Calculated properties

Q: What does r2SCAN give for Mg$_{2}$Al$_{2}$O$_{5}$ (space group C2/m, No. 12)?
A: The heat of formation is -3.2 eV/atom.

Q: What does r2SCAN give for Ti$_{12}$Mn$_{12}$C$_{5}$(311) (space group F$\bar{4}$3m, No. 216)?
A: The specific surface energy is 2.2 J m⁻².

Q: What does SCAN give for BiNbO$_{4}$ (space group C2, No. 5)?
A: The cell volume per atom is 20 Å3/atom.
In experiments on BiNbO4 (P-1), the volume is 13.55 Å³/atom (diffraction).

Q: What does r2SCAN give for CdBe$_{2}$O$_{3}$ (space group R$\bar{3}$c, No. 167)?
A: The volumetric mass density is 4.12 g/cm^3, the formation energy ΔE$_{cp}$ relative to the most competing phases is 233 meV per atom and the energy of cohesion is 5.04 eV/atom.

Q: What does r2SCAN+U give for FeOF (space group Pnma)?
A: The volumetric mass density is 4.18 g/cm^3 and the formation energy ΔE$_{cp}$ relative to the most competing phases is 19 meV per atom.
As measured, FeOF (rutile, P42/mnm) has a density of 4.56 g/cm³ (X-ray density, X-ray cell).

Q: What does r2SCAN+U give for the point defect Li$_{i}$ in Ni$_{3}$(PO$_{4}$)$_{2}$ (space group R$\bar{3}$m, No. 166)?
A: The lattice volume expansion due to a single lithium interstitial is 4.5 Å3 and the change in the cell's net magnetic moment due to a single lithium interstitial is 0.00 μ_B.

Task: estimate the r2SCAN result for Li3MgTi6V2N12 (space group P-1).
Answer: highest magnetic moment on any atom 0.66 μ_B, μ_0M_s 0.00 T, Fermi-level spin polarization magnitude 0.00 % and ferromagnetic stabilization energy relative to the lowest competing magnetic order -39 meV per magnetic atom

Task: estimate the r2SCAN result for KLaSi (space group P21/m) (remark: the magnetic order is undecided).
Answer: net magnetic moment μ 0.0 μB per atom

Q: What does r2SCAN give for Ta6AlBi (space group F4132)?
A: The cell volume per atom is 18 Å3/atom.

Q: What does r2SCAN+rVV10 give for Cd$_{2}$AsSe$_{4}$F (space group Pbcn, No. 60)?
A: The net magnetic moment μ is 0.0 μB per atom.

Task: estimate the r2SCAN+rVV10 result for In$_{33}$As$_{28}$S$_{7}$ (space group R3, No. 146).
Answer: shear modulus μ 23 GPa and Young's modulus E 60 GPa

Task: estimate the r2SCAN+U result for Mn$_{3}$Al$_{2}$Si$_{3}$O$_{12}$ (space group Ia$\bar{3}$d, No. 230) (remark: the magnetic order is undecided).
Answer: highest magnetic moment on any atom 4.36 μ_B, μ_0M_s 0.00 T and ferromagnetic stabilization energy relative to the lowest competing magnetic order -3 meV per magnetic atom

Q: What does r2SCAN+U give for LiBa4MnWTeO12 (space group P3m1)?
A: The shear modulus μ is 56 GPa and the Young's modulus E is 142 GPa.

Task: estimate the r2SCAN result for Rb$_{2}$KZrSeIF$_{4}$ (space group I4mm, No. 107).
Answer: heat of formation -2.8 eV/atom

Task: estimate the r2SCAN result for SrC$_{2}$-II.
Answer: volumetric mass density 3.21 g/cm^3, formation energy ΔE$_{cp}$ relative to the most competing phases 7 meV per atom and energy of cohesion 5.82 eV/atom
As measured, SrC2 (tetragonal, I4/mmm) has a density of 3.2 g/cm³.

Q: What does PBEsol+DMFT at 600 K with a fixed double counting give for LiFe3PdGa3Al2 (space group P4/nmm) (double counting: fixed, kelvin: 600)?
A: The minimum of the magnetic-ion character at the VBM and at the CBM (DMFT, 0 if gapless or if the gap is set by a wide band) is 0.00 %.